DFT results

TiSn4S4Se6 [P3m1, No. 156] (at 4 GPa) was studied in rVV10, where its wavenumber of the lowest-lying optical phonon at the Brillouin zone centre (negative if imaginary) equals 19.11 cm^-1. VGe [P2_13, No. 198] (in the unit cell of TaGe) was studied in r²SCAN, where its density of states within about 0.2 eV of the Fermi energy equals 0.613 states/eV per atom. Within r2SCAN+SOC, ZnIr2Zr [P4/mmm, No. 123] (ε_biax = -0.75% in the (110) plane) is found to have a calculated band gap of 0.00 eV. Experimentally, NiSi (Pnma) has a highest zone-centre phonon of 398 cm⁻¹ (film, Raman scattering at room temperature). Within rev-vdW-DF2, NiSi [Pmmn] (remark: without LO-TO splitting) is found to have a highest optical phonon frequency at Γ of 405 cm^-1.